Calculated properties

Ge4H, 2D sheet, with Br for the outermost H
functional: SCAN
electron affinity χ: 5.27 eV

HfTiGe2Te8 (Cm), sheet, 1 layer
functional: rVV10
electron affinity χ: 4.34 eV

BiSnSbTe4, 2D sheet
functional: PBE+D3(BJ)
remark: doubtful
electron affinity χ: 4.25 eV

wurtzite magnesium telluride, (10-10) facet, 4.0 Å film
functional: LDA
electron affinity χ: 3.20 eV

tetragonal SiS2 (I-42d), (110) surface, 8.0 Å film
functional: GGA-PBE
electron affinity χ: 4.40 eV

LaYO3 (P3m1), (11-20) surface, 5.7 Å film
functional: HSE06@PBE
electron affinity χ: 1.17 eV

rock-salt YN (Fm-3m), (001) surface, 7.4 Å film
functional: HSE06@PBE
electron affinity χ: 2.43 eV

orthorhombic germanium monosulfide, 2D sheet, 3 layers
functional: HSE03
electron affinity χ: 3.39 eV
measured: GeS (Pnma): electron affinity 4.11 eV (photoemission ionisation energy minus band gap)

AuInTe2 (gold indium telluride) (P3m1), (11-20) facet, 6.8 Å film
functional: GGA-PBEsol
electron affinity χ: 4.45 eV

BN (boron nitride) (P-6m2), 2D sheet, 2 layers
functional: LDA
remark: doubtful
electron affinity χ: 1.84 eV
measured: BN (cubic, F-43m): electron affinity -0.3 eV

ferroelectric lithium tantalate (R3c), (11-20) facet, 5.1 Å film
functional: GGA-PBE
electron affinity χ: 2.47 eV

SiSn (F-43m), (110) facet, 6.4 Å film, hydrogen-capped
functional: LAK
electron affinity χ: 2.94 eV

Cd2SSe (P3m1), (11-20) facet, 4.3 Å film
functional: GGA-PBE
electron affinity χ: 3.81 eV

orthorhombic tridymite (silica) (C222_1), (110) facet, 13.2 Å film
functional: GGA-PBE
electron affinity χ: 4.94 eV
measured: SiO2 (phase not stated): electron affinity 0.9 eV

Al3BAs4 (R3m), (11-20) facet, 7.7 Å film
functional: GGA-PBE
electron affinity χ: 4.13 eV

BiSbSe3 (R3m), 2D sheet, 2 layers
functional: HSE
remark: doubtful
electron affinity χ: 4.89 eV

Ga3AsSb2 (P3m1), (11-20) facet, 4.3 Å film
functional: GGA-PBEsol
electron affinity χ: 3.72 eV

Pb2TeSe, sheet
functional: PBE0@PBE
electron affinity χ: 3.06 eV

KAuS (potassium gold sulfide) (Cmcm), (100) facet, 9.4 Å film
functional: r²SCAN
electron affinity χ: 2.02 eV

wurtzite zinc telluride, (11-20) facet, 4.3 Å film
functional: LDA
electron affinity χ: 2.95 eV
measured: ZnTe (F-43m): electron affinity 3.5 eV (300 K)

GeTiO3 (R-3), 2D sheet, 1 layer
functional: HSE
electron affinity χ: 3.47 eV

TiSiC2 (P6_3mc), (11-20) facet, 6.4 Å film
functional: GGA-PBE
electron affinity χ: 3.64 eV

ScInO3 (scandium indium oxide) (R3c), (11-20) facet, 8.1 Å film
functional: r²SCAN
electron affinity χ: 4.28 eV

SnGe2Se2Te (P3m1), (11-20) facet, 4.2 Å film
functional: HSE06@PBE
electron affinity χ: 3.74 eV